DFT results

When β-iron monoboride is calculated with revTPSS, the net moment is 0.63 μB/atom. Measurements on it find a saturation moment per atom of 0.549 μB (powder, magnetometry).